| Formula | Symmetry | Case | Functional | Remark | Result | experiment |
|---|---|---|---|---|---|---|
| tellurium monoiodide (TeI) | - | two-dimensional structure, -1.5% in-plane biaxial strain | PBE+D3 | - | directional harmonic mean hole mass ⟨1/m_h*⟩⁻¹ 1.243 m_0 | - |
| SrAl₄ | I4/mmm | -1.5% strain applied along the [001] axis | PET-MAD-S 1.6 (machine-learned potential) | - | lowest optical-branch frequency at the BZ center (negative for an imaginary mode) 87.54 cm^-1 | - |
| KYTi₂O₆ | Amm2 | - | SevenNet-l3i5 (machine-learned potential) | - | lowest optical-branch frequency at the BZ center (negative for an imaginary mode) -89.14 cm^-1 | - |
| In2GaAlSb4 | Pmm2 | - | r2SCAN+D3(BJ) | without LO-TO splitting | maximum zone-center phonon frequency (no LO-TO splitting) 309 cm^-1 | - |
| La₂AlInGeSi | Imm2 | +0.75% strain applied along the [100] axis | PBEsol | - | average volume per atom 23.8 A^3/atom | - |
| MgHg₃S₄ | Pm | - | PBEsol | doubtful: the gap is so narrow that the bands may be inverted | electron effective mass 0.04 m_0 | - |
| InAlAsSb | Pmm2 | - | PBEsol | - | bulk elastic modulus 54 GPa | - |
| defect chalcopyrite CdAl2S4 | I-4 | +2% biaxial strain in the (110) plane, other dimensions held | PBEsol | - | mean NN distance 2.312 angstrom; minimum first-shell distance around Al 2.274 angstrom; longest Al bond length in the first coordination shell 2.284 angstrom | - |
| InGaAlAs₃ | P3m1 | - | PET-MAD-S 1.6+D3(BJ) (machine-learned potential) | - | average volume per atom 24.3 A^3/atom | - |
| InGaP2 | P3m1 | - | HSE06 | - | calculated bandgap 1.46 eV | InGaP2 (phase not stated): band gap = 1.8 eV |
| fluorite-type CoSi2 | Fm-3m | -2% biaxial strain in the (001) plane | vdW-DF | - | lowest optical-branch frequency at the BZ center (negative for an imaginary mode) 282.3 cm^-1 | - |
| cubic perovskite PZO | - | - | PBEsol | - | electron effective mass 0.27 m_0 | - |
| HfSnO₄ | Cmmm | under biaxial strain of +0.8% in the (010) plane | GW (G₀W₀@PBE) | - | calculated lowest direct bandgap 3.853 eV | - |
| titanium trisulfide (TiS₃) | P2₁/m | under biaxial strain of +1.5% in the (001) plane | PBE+D3(BJ) | doubtful | directional harmonic mean hole mass ⟨1/m_h*⟩⁻¹ 0.700 m_0 | unstrained TiS3 (P21/m): hole mass = 0.37 m_e (along a, nano-ARPES) |
| ilmenite-type MgGeO3 | R-3 | - | LDA | - | cell length a 4.919 angstrom; length of lattice vector c 13.61 angstrom; theoretical density 5.065 g cm⁻³; mean NN distance 1.887 angstrom; minimum first-shell distance around Ge 1.858 angstrom; longest Ge bond length in the first coordination shell 1.944 angstrom | a = 4.937, c = 13.741 Å (298 K, X-ray powder diffraction), density = 4.97 g/cm³ (ilmenite) |
| chalcopyrite MgSiP2 | I-42d | +0.8% uniaxial strain along [001] | HSE06@PBE | - | calculated bandgap 1.98 eV | unstrained MgSiP2 (chalcopyrite, I-42d): band gap = 2.34 eV (UV-vis-NIR transmittance) |